| compound | space group | expt. | functional | atomic volume [Å³/atom] |
|---|---|---|---|---|
| Ba10Sb4O3 | I4/mmm | - | r²SCAN | 34 |
| Hg2Se3Zn | Imm2 | - | r²SCAN+rVV10 | 27 |
| Se4ThTl4 | C2/m | - | HSE06+D3 | 30 |
| As2K2Si | Ibam | - | r²SCAN+rVV10 | 29 |
| Cu4HfTe4 | P-43m | - | r²SCAN | 25 |
| CuInLa2Se5 | Pnma | volume 24.26 Å³/atom (295 K, diffraction) | r²SCAN | 25 |
| LaAg2Sb2 | P4/nmm | - | r²SCAN+rVV10 | 25 |
| In2O3 (diindium trioxide) | Pnma | In2O3 (R-3c): volume 12.61 Å³/atom (diffraction) | r²SCAN+rVV10 | 12 |